Simulation summary

Crystal; Space group; Case; Functional; Remark; Result; expt.
SnGe5; Pmm2; P substituting for Ge (site 4 of 7), 1 in 20; PBEsol; -; ΔE_sub 0.41 eV; -
AgGa2S3I; #8; S-site Se (next to 2 Ag and 2 Ga), substituted fraction x = 1/15; HSE06; -; "theoretical width of the largest electronic gap close to E_F 2.030 eV; theoretical HOMO-LUMO gap 2.030 eV"; -
La2Pd6Al(10-10); #164; d_slab = 19.8 Å; rMS-RPBEl; -; workfunction 3.05 eV; -
HfNi2Ga; #225; -; AM05; -; "density of electronic states g(E) within roughly 0.2 eV on either side of the Fermi level 0.701 states/eV per atom; mean Fermi speed 3.545 10⁵ m/s"; -
La2Pt2Si3Ge; #38; -; PBEsol; -; bulk elastic modulus 123 GPa; -
MgNiSi; #139; neutral Ni vacancy, 30-atom supercell, referenced to the pure elements; HSE06; doubtful: it includes the strain energy of another functional's geometry; E_form 1.28 eV; -
PtAu2; I4/mmm; neutral Pt-on-Au antisite, 27-atom cell; PBEsol; -; density of electronic states g(E) within roughly 0.4 eV on either side of the Fermi level 0.552 states/eV per atom; -
Pd4As; P-421c; (001) surface, 8.5 Å film; HSEsol; -; workfunction 4.76 eV; -
TaVO5; #62; -; LDA+U; -; "theoretical width of the largest electronic gap close to E_F 2.158 eV; theoretical HOMO-LUMO gap 2.158 eV"; -
Fe3PtN; #221; -; r2SCAN; -; "length of lattice vector a 3.852 Å; mass density 10.94 g/cc; average nearest-neighbor distance 2.086 Å; average distance between Pt and its 12 nearest neighbours 2.724 Å"; a = 3.857 Å (perovskite-like, M on 1a corner site)
Ti5In11; #99; In-site Hg (site 1 of 7), substituted fraction x = 1/22; PBEsol; -; density of electronic states g(E) within roughly 0.4 eV on either side of the Fermi level 0.581 states/eV per atom; -
GeBi4Te7; P-3m1; -; MS0; -; "theoretical width of the largest electronic gap close to E_F 0.511 eV; theoretical HOMO-LUMO gap 0.511 eV"; band gap = 0.17 eV (layered, alternating Bi2Te3 quintuple and GeBi2Te4 septuple layers, PbBi4Te7 type, single crystal, 23 K, ARPES)